DFT results

thallium tetrathiophosphate (Tl3PS4) in Pnma, after r2SCAN+rVV10 structural relaxation / G₀W₀@HSE06 / theoretical least direct gap 3.24 eV; vs observed: band gap = 2.2 eV (from P K emission and absorption edges, error 0.3 eV, X-ray emission and absorption)
hydrogen trititanate (Ti3O5(OH)2) in C2/m / HSE06+D3 / theoretical least direct gap 4.96 eV; vs observed: Ti3O5(OH)2 (layered trititanate, C2/m): band gap = 3.65 eV (nanostructure, UV-vis diffuse reflectance)
calcium magnesium silicide (CaMgSi) in Pnma / r²SCANh / theoretical least direct gap 0.49 eV; vs observed: band gap = 0.26 eV (photoemission)
inyoite (CaB3O3(OH)5·4H2O) / MS2 / theoretical least direct gap 5.54 eV